Simulation summary

GGA-PBEsol gives RbCuTiN2 in P-4m2 (-0.75% uniaxial strain along [001]) (remark: doubtful) an avg. transverse strain εT of 0.063 %. PW91 gives HfZr2TiSi8 in Amm2 a formation energy per atom of -0.58 eV per atom. GGA-PBE gives InGaAsSb in R3m, No. 160 (2 GPa) a lattice parameter a of 4.329 angstrom, a lattice constant c of 21.20 angstrom, a calculated density of 5.520 g cm⁻³, an avg. NN distance rNN of 2.557 angstrom, a shortest bond length from In to its first coordination sphere of 2.651 angstrom and a longest center-to-vertex distance in the In coordination polyhedron of 2.830 angstrom. r2SCAN meta-GGA gives fcc platinum a volume of 15.3 Å3/atom. In experiments on Pt (Fm-3m), the volume is 15.08 Å³/atom (diffraction). GGA-PBEsol predicts that Ba2SrIrO6 (barium strontium iridium oxide) in Fm-3m, No. 225 (remark: not the ground state; doubtful) has a magnetic moment of 0.26 Bohr magnetons per atom. PET-OMat-S (machine-learned potential) gives Mn4CoPtNi2 in P4mm a volume of 12.9 Å3/atom. PBEsol+D3(BJ) predicts that ZnCd3S4 in Pm (P1 order with 42% unlike pairs) (remark: doubtful: it includes the strain energy of another functional's geometry) has a ΔE relative to the Cm configuration of -2.857 meV/atom. DFT-LDA predicts that Cu4In3GaO8 (copper indium gallium oxide) in P2/m, No. 10 (+3% axial strain in the [100] direction) (remark: doubtful: the gap is so narrow that the bands may be inverted) has a harmonic mean of the directional hole effective masses of 1.476 mₑ. GGA-PBEsol predicts that PbSnSSe in R3m, No. 160 (-1% isotropic strain within the (0001) plane) has a strain energy of 1.425 meV/atom and an average in-plane normal stress (+ tensile, − compressive) of -0.809 GPa. PET-OMat-S (machine-learned potential) gives wurtzite aluminum antimonide in P6_3mc, No. 186 a volume of 30.2 Å3/atom. When AlSb (F-43m) is measured, the volume is 28.86 Å³/atom (diffraction). PET-OMAD-S (machine-learned potential) gives Cd3PBi in Pmm2, No. 25 a volume of 27.1 Å3/atom. HSE06 hybrid DFT gives Cs2TaNbO6 in P4/mmm a calculated Eg of 2.47 eV.